Calculations on ScTaCoSi2 [C2/m] (on the lattice of ScZrCoSi2) with GGA-PBEsol yield a calculated E$_{gap}$ of 0.00 eV.

With PET-OMat-S (machine-learned potential), we obtain for rhombohedral Y$_3$InAlN$_5$ [R3m] a bulk modulus B of 162 GPa.

With r²SCAN, we obtain for AuCuFe2O4 [P-6m2] (-2.4% biaxial strain in the (0001) plane) a volume per atom of 11.4 Å^3/atom.

Calculations on trigonal Ba$_3$Mg$_2$Cu$_2$Bi$_4$ [P$\bar{3}$m1] with GGA-PBEsol yield an enthalpy of formation of -0.59 eV atom⁻¹.

With r2SCAN+D3(BJ), we obtain for triclinic C$_8$H$_6$O$_4$S$_2$W [P$\bar{1}$] a directionally averaged hole effective mass (harmonic mean) of 3.801 m0.

With r²SCAN, we obtain for MnIrP [P-62m] a v$_t$ (polycrystal) of 1.953 km/s and an elastic Debye temperature θ$_D$ of 274.5 K.

With GGA-PBEsol, we obtain for monoclinic SrN (strontium mononitride) [C2/m] a volume per atom of 20.8 Å^3/atom.

With GGA-PBEsol, we obtain for rhombohedral CuNiAl$_{12}$ [R$\bar{3}$] (under uniaxial strain of -1% in the [11$\bar{2}$0] direction) a density of states within about 0.4 eV of the Fermi energy of 0.398 states/eV per atom, an elastic strain energy of 0.642 meV per atom and a σ (uniaxial, tension positive) of -1.334 GPa.

Calculations on hexagonal Ba$_2$SrBr$_6$ [P$\bar{6}$2m] with r²SCAN yield a calculated smallest direct gap of 4.181 eV.

With DFT-LDA, we obtain for trigonal CaMg$_5$As$_4$ [P$\bar{3}$m1] (-1% (0001) biaxial strain) a directionally averaged hole effective mass (harmonic mean) of 0.216 m0, an elastic strain energy of 1.904 meV per atom and a direction-averaged in-plane stress σ$_{ip}$ (positive for tension) of -1.431 GPa.

Calculations on Cs2KHTe2O8 [C2/m] with r2SCAN+D3(BJ)-ATM yield a volume per atom of 19.6 Å^3/atom.

Calculations on triclinic C$_2$H$_5$NO$_2$ [P1] (pressurized to 4 GPa) with rVV10 yield a volume per atom of 6.8 Å^3/atom. Measurements on C2H5NO2 (P1) at ambient pressure find a volume of 7.68 Å³/atom (100 K, diffraction).

Calculations on cubic MgMnF$_6$ [Fm$\bar{3}$m] (++−− spin pattern) with HSE yield a highest spin magnetic moment among all atomic sites of 2.830 Bohr magnetons.

Calculations on tetragonal Ta$_2$NbMo$_3$ [I4/mmm] (I4/mmm ordering, 56% unlike pairs) with r²SCAN yield a theoretical density of 12.32 g/cm^3, a mean nearest-neighbor separation of 2.784 angstrom, an a-axis lattice constant of 4.549 angstrom and a length of lattice vector c of 19.35 angstrom.

Calculations on rhombohedral SnSi$_2$C$_2$ [R3m] with PET-OMAD-S (machine-learned potential) (remark: doubtful: it includes the strain energy of another functional's geometry) yield an enthalpy of formation of 0.30 eV atom⁻¹.

With GGA-PBEsol, we obtain for orthorhombic Mn$_5$PtPdNi$_3$ [Amm2] an enthalpy of formation of 0.00 eV atom⁻¹.

With r²SCAN, we obtain for Ba2AlGaSn2H2 [P3m1] an enthalpy of formation of -0.62 eV atom⁻¹.

Calculations on alpha-nitrogen [Pa$\bar{3}$] with CHGNet 0.3.0 (machine-learned potential) (remark: doubtful: it includes the strain energy of another functional's geometry) yield an energy per atom referenced to the P63/mmc structure of 6.35 meV per atom.

With MACE-MPA-0 (machine-learned potential), we obtain for Nb2Cr3Mo4 [P-3m1] a bulk modulus B of 280 GPa.

With PET-MAD-S 1.6+D3(BJ) (machine-learned potential), we obtain for monoclinic K$_2$TeBr$_4$I$_2$ [C2/m] (-2% (010) biaxial strain) an elastic strain energy of 2.412 meV per atom and a direction-averaged in-plane stress σ$_{ip}$ (positive for tension) of -0.553 GPa.

With GGA-PBEsol, we obtain for MgCrSi4O10 [P4/ncc] (remark: doubtful: the cell is unstable against strain in DFT) a C11 of 219.6 GPa, a C12 of 100.4 GPa, a C13 of 61.12 GPa, a C33 of 174.3 GPa and a C44 of -13.84 GPa.

Calculations on hexagonal Pt$_2$Zn [P6$_3$/mmc] with HSE yield a calculated E$_{gap}$ of 0.00 eV.

With OFR2, we obtain for rhombohedral AsSe$_2$ [R$\bar{3}$m] (same cell size and shape as SbSe$_2$) a density of states within about 0.2 eV of the Fermi energy of 0.741 states/eV per atom.

Calculations on orthorhombic CaAg$_2$ [Imma] (+1% (001) biaxial strain) with r²SCAN yield an a-axis lattice constant of 4.729 angstrom, a cell parameter along the b axis of 7.366 angstrom, a length of lattice vector c of 8.034 angstrom, a theoretical density of 6.072 g/cm^3, a mean nearest-neighbor separation of 2.903 angstrom and a shortest bond length from Ca to its first coordination sphere of 3.231 angstrom. Measurements on CaAg2 (Imma) find a = 4.68, b = 7.26, c = 8.14 Å (diffraction, on the paper's own axes).